DFT results

When Cd2InPN4 in Pmn21 is calculated with r²SCAN, the calculated minimum vertical band gap is 0.572 eV.
We ran GW (G₀W₀@r²SCAN) on Ge2BiGaSe5 in Cm (lattice fixed to that of Ge2BiSbSe5) and found that its calculated minimum vertical band gap is 1.182 eV.
Experiment gives Ba2In2O5 (Ima2) an optical gap of 2.94 eV (at an unstated temperature, by diffuse reflectance spectroscopy, on a polycrystal). We ran HSE on barium indate in C2/m and found that its calculated minimum vertical band gap is 3.280 eV.
Experiment gives unstrained CuGaSe2 (chalcopyrite, I-42d) a band gap of 1.67 eV (direct). We ran GGA-PBEsol on chalcopyrite copper gallium diselenide (under biaxial strain of +1.5% in the (110) plane) (remark: doubtful: the gap is so narrow that the bands may be crossed or inverted) and found that its calculated minimum vertical band gap is 0.081 eV.
When Sr2CaPbTe4 in P2/m is calculated with evGW@r²SCAN, the calculated minimum vertical band gap is 3.254 eV.
When BaLaS2F in P4/nmm (under biaxial strain of +0.5% in the (100) plane) is calculated with r²SCAN+D4, the calculated minimum vertical band gap is 0.824 eV.
As measured, unstrained BaO (NaCl type, Fm-3m) has a smallest direct gap of 3.98 eV (single crystal, 2 K, direct gap at X point). When NaCl-type barium oxide (uniaxially strained by +0.8% along [001]) is calculated with DSH, the calculated minimum vertical band gap is 4.599 eV.
When half-Heusler NbRhSn is calculated with GLLB-SC, the calculated minimum vertical band gap is 1.394 eV.
We ran GGA-PBEsol on CsK2Rb2F5 in C2/m (-3% uniaxial deformation along [001], cell otherwise fixed) and found that its calculated minimum vertical band gap is 5.898 eV.
When pyrite-type SiN2 (under biaxial strain of -1.2% in the (001) plane) is calculated with HSE, the calculated minimum vertical band gap is 7.348 eV.
When In3Al2As3Sb2 in R3m (under biaxial strain of -1.5% in the (10-10) plane) is calculated with HSE, the calculated minimum vertical band gap is 0.197 eV, the strain energy per atom is 4.887 meV/atom and the mean in-plane stress (negative in compression) is -1.804 GPa.
We ran HISS+SOC on Cs2CaCd2S4 in C2/m and found that its calculated minimum vertical band gap is 3.459 eV.
When K2TiTeO6 in Fm-3m is calculated with mBJ, the calculated minimum vertical band gap is 2.139 eV.
When CsAlS2 in C2/c is calculated with sX-LDA, the calculated minimum vertical band gap is 3.854 eV.
When ordered AlAs0.5Sb0.5 in R3m is calculated with TPSSh, the calculated minimum vertical band gap is 1.182 eV.
We ran DD-r²SCANH on C3BrN in P21/m and found that its calculated minimum vertical band gap is 6.519 eV.
We ran DD-r²SCANH on PdO2F2 in P-1 and found that its calculated minimum vertical band gap is 2.450 eV.
When half-Heusler TiCoSb in F-43m is calculated with HSE, the calculated minimum vertical band gap is 2.402 eV.
We ran WC on MgCu2GeTe3Se in Cm (lattice fixed to that of MgCu2SiTe3Se) (remark: doubtful: the gap is so narrow that the bands may be crossed or inverted) and found that its calculated minimum vertical band gap is 0.139 eV.
In experiments on unstrained SiC (cubic, F-43m), the smallest direct gap is 6.0 eV (300 K). When 8H-silicon carbide in P63mc (uniaxially strained by +3% along [1-100]) is calculated with HSE, the calculated minimum vertical band gap is 3.758 eV.
We ran rev-vdW-DF2 on Li5PS in P4/mmm and found that its calculated minimum vertical band gap is 2.098 eV.
We ran r²SCAN on Sr3SeTe2 in Immm and found that its calculated minimum vertical band gap is 2.733 eV.
We ran evGW0@r²SCAN on RbLi2BiBr3Cl3 in P1 (+0.5% biaxial strain in the (100) plane) and found that its calculated minimum vertical band gap is 6.061 eV.
Experimentally, unstrained MgCu2SiS4 (orthorhombic, Pmn21) has a band gap of 3.2 eV. When MgCu2SiS4 in Pmn21 (-3.6% biaxial strain in the (010) plane) is calculated with rev-vdW-DF2, the calculated minimum vertical band gap is 1.891 eV.
We ran rVV10 on sulfur in Cmme (remark: doubtful: it relaxed to a cell whose proportions differ from the given one's by over 8%) and found that its calculated minimum vertical band gap is 0.683 eV.
We ran rVV10 on TiPt2S3Se3 in Cm (-2.25% biaxial strain in the (001) plane, other dimensions held) and found that its calculated minimum vertical band gap is 0.455 eV.
We ran WC on Ag2Ga2STe3 in C2 (at 4.5 gigapascals) and found that its calculated minimum vertical band gap is 0.912 eV.
We ran evGW@r²SCAN on AuAlS2 in R-3m and found that its calculated minimum vertical band gap is 3.149 eV.
When Pb4F4I3Br in I4mm is calculated with DD-r²SCANH, the calculated minimum vertical band gap is 3.368 eV.
We ran SCAN0 on In2Al2SbAs3 in P-4m2 (uniaxially strained by -0.75% along [001]) and found that its calculated minimum vertical band gap is 1.934 eV.
When rhombohedral molybdenum disulphide (uniaxially strained by +3% along [0001]) is calculated with TASK, the calculated minimum vertical band gap is 1.925 eV.
We ran DD-RSH-CAM on BaCaAg2Te2F2 in P4mm (at 2 GPa) and found that its calculated minimum vertical band gap is 2.785 eV.